DFT results

We ran PET-MAD-S 1.6 (machine-learned potential) on chalcopyrite CdSnP2 (space group I-42d) and found that its incompressibility is 61 GPa. When Hf6VSb2 (space group P-62m) is calculated with MACE-MPA-0 (machine-learned potential), the incompressibility is 103 GPa. We ran PET-OMAD-S (machine-learned potential) on Mg2Pt4Pd2B (space group I4/mmm) and found that its incompressibility is 170 GPa. When C40 TaSi2 (space group P6422) is calculated with r2SCAN, the incompressibility is 196 GPa. As measured, it has a bulk modulus of 192.5 GPa (295 K, resonant ultrasound spectroscopy). We ran MACE-MPA-0 (machine-learned potential) on Sc4NiPt3Pd4Zn2Cd2 (space group Fmm2) and found that its incompressibility is 127 GPa. We ran PBEsol on PtCuGa4 (space group P4/mmm) and found that its incompressibility is 109 GPa. We ran PET-MAD-S 1.6 (machine-learned potential) on Ca6CuPdGa6Sn4 (space group P-62m) and found that its incompressibility is 53 GPa. We ran PET-OMat-S (machine-learned potential) on Ca4FeMnNiC5 (space group Cm) and found that its incompressibility is 73 GPa. We ran PBEsol on Ba2SrCl6 (space group Immm) and found that its incompressibility is 35 GPa. We ran PET-OMat-S (machine-learned potential) on La2Rh3Zn (space group P63/mmc) and found that its incompressibility is 106 GPa. When TiNbSb (space group P4/nmm) is calculated with PET-OMat-S (machine-learned potential), the incompressibility is 132 GPa. We ran PBEsol on ZrTaRu (space group I4mm) and found that its incompressibility is 199 GPa. We ran MACE-MPA-0 (machine-learned potential) on ordered YAgSe0.75S0.25Te (space group Pm) and found that its incompressibility is 51 GPa. When Pt5In2Ga (space group Pbam) is calculated with PET-OMat-S (machine-learned potential), the incompressibility is 167 GPa. We ran PET-MAD-S 1.6 (machine-learned potential) on Al3GaSbAs3 (space group R3m) and found that its incompressibility is 62 GPa. When SrNiGa3 (space group I4mm) is calculated with PBEsol, the incompressibility is 73 GPa.